First-principles data

Co₂Sn₂Zr (I4/mmm, tetragonal) was studied in MACE-MPA-0 (machine-learned potential) (remark: without LO-TO splitting), where its highest phonon wavenumber at q = 0 (without LO–TO splitting) equals 249 cm^-1.
Al₃Co (P4/mmm, tetragonal) was studied in PET-OMat-S (machine-learned potential) (remark: without LO-TO splitting), where its highest phonon wavenumber at q = 0 (without LO–TO splitting) equals 296 cm^-1.
CoCuIr4O8 (F-43m) was studied in MACE-MPA-0 (machine-learned potential) (remark: without LO-TO splitting), where its highest phonon wavenumber at q = 0 (without LO–TO splitting) equals 483 cm^-1.
AlAs₂In₂Sb (P3m1, trigonal) (-2.4% biaxial strain in the (0001) plane) was studied in MACE-MPA-0 (machine-learned potential) (remark: without LO-TO splitting), where its highest phonon wavenumber at q = 0 (without LO–TO splitting) equals 328 cm^-1.
Within Tersoff (force field), GeSi (P6₃mc, hexagonal) (remark: without LO-TO splitting) is found to have a highest phonon wavenumber at q = 0 (without LO–TO splitting) of 506 cm^-1. When Si0.5Ge0.5 (diamond-type random alloy, Fd-3m) is measured, the highest zone-centre phonon is 490 cm⁻¹ (film, 300 K, Raman scattering).
Within MACE-MPA-0 (machine-learned potential), rock-salt ScP (Fm-3m) (at 12 GPa) (remark: without LO-TO splitting) is found to have a highest phonon wavenumber at q = 0 (without LO–TO splitting) of 375 cm^-1.
Within PBE+D3(BJ), MoSe₆Te₂W₃ (Pmm2, orthorhombic) (remark: without LO-TO splitting) is found to have a highest phonon wavenumber at q = 0 (without LO–TO splitting) of 316 cm^-1.
Sr2ZrTiO6 (Fm-3m) was studied in r²SCAN+rVV10 (remark: without LO-TO splitting), where its highest phonon wavenumber at q = 0 (without LO–TO splitting) equals 863 cm^-1.
Within DFT-PBE, LiNbO₂ (lithium niobite) (P6₃/mmc, hexagonal) (+1% biaxial strain in the (0001) plane) (remark: without LO-TO splitting) is found to have a highest phonon wavenumber at q = 0 (without LO–TO splitting) of 673 cm^-1.
Within SevenNet-0 (machine-learned potential), Mg₅O₆Sn (Cm, monoclinic) (remark: without LO-TO splitting) is found to have a highest phonon wavenumber at q = 0 (without LO–TO splitting) of 611 cm^-1.
hexagonal rubidium antimonide was studied in revPBE+D3 (remark: without LO-TO splitting), where its highest phonon wavenumber at q = 0 (without LO–TO splitting) equals 91 cm^-1.
CoMn (P6̄m2, hexagonal) was studied in DFT (LDA) (remark: without LO-TO splitting), where its highest phonon wavenumber at q = 0 (without LO–TO splitting) equals 330 cm^-1.